DFT results

When AgAlTe2 (space group I-42d) is calculated with PBEsol, with the gap widened to HSE06's, the electronic dielectric constant with a scissor shift to the HSE06 band gap is 7.5 and the static dielectric constant ε_0 with a scissor correction to the HSE06 gap is 9.5. Experimentally, Bi2S3 (Pnma) has a Young's modulus of 41.5 GPa. When bismuthinite (Bi2S3) is calculated with r2SCAN+rVV10, the shear modulus μ is 19 GPa and the Young's modulus E is 49 GPa. When the (20-1) face of monoclinic scandium titanium oxide Sc2Ti2O7 (space group C2/c, monoclinic) is calculated with r2SCAN+U+rVV10, the surface formation energy is 1.2 J/m2. When MgNb2O6 (space group Pbcn) is calculated with r2SCAN meta-GGA, the ε_∞ is 4.56, the lowest zone-centre optical mode frequency is 75 1/cm and the highest phonon frequency at Γ with the non-analytical term correction is 907 1/cm. When orthorhombic intermetallic Sc6Pt5Ag (space group Immm, orthorhombic) is calculated with r2SCAN meta-GGA, the K_0 is 139 GPa. When orthorhombic scandium rhodium germanide ScRhGe (space group Pnma, orthorhombic) is calculated with r2SCAN meta-GGA, the ΔE_f is -1.1 eV atom⁻¹. When the (010) face of orthorhombic intermetallic MnFe6Sn (space group Cmmm, orthorhombic) is calculated with r2SCAN meta-GGA, the surface formation energy is 1.9 J/m2. When the (101) face of tetragonal silver palladium sulfide AgPd3S4 (space group P42/m, tetragonal) is calculated with r2SCAN+rVV10, the E_vac − E_F is 5.5 eV.